Computed values

DFT (PBEsol) predicts that GaSc2Y2N5 in R3m has a calculated smallest direct gap of 1.145 eV. hybrid DFT (HSE06) predicts that ZrHf2SiO8 in Pm has a calculated smallest direct gap of 5.688 eV. HSE06@PBE gives ordered Mg0.5Cd0.5GaAlO4 in Imm2 (-1% axial strain in the [100] direction) a calculated smallest direct gap of 4.465 eV. DFT (PBEsol) gives Ge2Bi2SeSTe3 in Cm (remark: doubtful: the gap is so narrow that the bands may be crossed or inverted) a calculated smallest direct gap of 0.246 eV. HSE06@PBE predicts that TaAgS3 in R3c has a calculated smallest direct gap of 1.794 eV. DFT (r2SCAN) gives Ti2BiKO6 in P4/mmm a calculated smallest direct gap of 2.629 eV. Measurements on K0.5Bi0.5TiO3 (alloy, P4mm) find an optical gap of 3.01 eV (ceramic, direct, (αhν)^2 plot, UV-visible Tauc plot). DFT (r2SCAN) gives rock-salt magnesium selenide a calculated smallest direct gap of 3.440 eV. Experimentally, MgSe (zinc blende, F-43m) has a band gap of 4.05 eV (300 K). WC gives KCNTe in Pbcm a calculated smallest direct gap of 2.866 eV. DFT (PBE) gives AlGaBN3 in P3m1 a calculated smallest direct gap of 3.213 eV. HSE06@PBE predicts that sodium thiophosphate in I-43m (uniaxial ε_[111] = +4.5%, ε_⊥ = 0) has a calculated smallest direct gap of 3.356 eV. When unstrained Na3PS4 (P-421c) is measured, the band gap is 4.05 eV (powder, UV-vis diffuse reflectance). DFT (r2SCAN) predicts that ordered Hf0.25Zr0.25Ti0.5O2 in Pm has a calculated smallest direct gap of 2.522 eV. PBE0 gives GeSiO4 in Cmmm a calculated smallest direct gap of 5.314 eV. HSE06@PBE gives spinel magnesium gallate in Fd-3m ((001)-plane biaxial strain: +1%) a calculated smallest direct gap of 4.605 eV. DFT (r2SCAN) gives strontium aluminum niobate in P4/mmm a calculated smallest direct gap of 1.479 eV. HSE06@PBE gives Zn2As2O7 in C2/m a calculated smallest direct gap of 3.869 eV. B3LYP predicts that ordered Sn0.5Ge0.5Te in R-3m (strained +4.5% in shear between [1-100] and [0001]) has a calculated smallest direct gap of 0.731 eV. DFT (PBEsol) gives SnSi2O6 in C2 a calculated smallest direct gap of 3.526 eV. DFT (PBE) gives a sheet of InSbSeTe2 a calculated smallest direct gap of 0.912 eV. GW (G0W0 from PBE) predicts that cubic BaTiO3 in Pm-3m (-4.5% biaxial strain in the (001) plane, other dimensions held) has a calculated smallest direct gap of 3.273 eV. Measurements on unstrained BaTiO3 (Pm-3m) find a band gap of 3.41 eV (thermal gap from high-temperature equilibrium conductivity (above 600 C), conductivity minimum vs PO2). HSE06@PBE gives a 2D form of AlBP2 a calculated smallest direct gap of 2.479 eV. WC gives a 2D form of magnesium scandium selenide a calculated smallest direct gap of 1.844 eV. DFT (r2SCAN) gives anatase-type zirconia a calculated smallest direct gap of 4.691 eV. As measured, ZrO2 (monoclinic, P21/c) has a smallest direct gap of 5.3 eV (electron energy loss spectroscopy). HSE06@PBE predicts that CdZnGe2O6 in R3 has a calculated smallest direct gap of 3.736 eV. AM05 gives ordered Zr0.5Ti0.5O2 in Pmma ((001)-plane biaxial strain: -3%) a calculated smallest direct gap of 2.469 eV. When unstrained Zr0.5Ti0.5O2 (alloy, Pbcn) is measured, the band gap is 3.65 eV (diffuse reflectance at room temperature). DFT (PBEsol) predicts that SiZrO4 in Pmmn has a calculated smallest direct gap of 2.508 eV. PBE0 gives HgCuAgI4 in P222 ((100)-plane biaxial strain: +2.4%, cell clamped out of plane) a calculated smallest direct gap of 1.646 eV. PBE+D3(BJ) predicts that palladium thiophosphate in P-3m1 ((0001)-plane biaxial strain: -1%) has a calculated smallest direct gap of 1.547 eV. DFT (r2SCAN) gives 2H-tungsten diselenide in P6_3/mmc (strained +4.5% in shear between [1-100] and [0001]) a calculated smallest direct gap of 1.686 eV. As measured, unstrained WSe2 (P63/mmc) has a smallest direct gap of 1.69 eV (0 K, reflectance of the A exciton). HSE06@PBE gives α-cadmium indium selenide (strained +2.25% in shear between [110] and [001]) a calculated smallest direct gap of 1.653 eV. As measured, unstrained CdIn2Se4 (pseudocubic, P-42m) has a smallest direct gap of 1.72 eV (300 K, optical). PBEsol+D3(BJ) predicts that Ge3Sn2SiN8 in Pm (+1% uniaxial strain along [100]) has a calculated smallest direct gap of 1.471 eV. DFT (PBEsol) gives ZnCaO2 in R3m a calculated smallest direct gap of 1.599 eV. LDA (VWN) gives ordered Mg0.4Zn0.6O in R-3m a calculated smallest direct gap of 1.646 eV. In experiments on Mg0.4Zn0.6O (alloy, wurtzite, P63mc), the optical gap is 4.35 eV (film, 298 K, approximate, excitonic absorption edge, barrier layers, optical transmittance).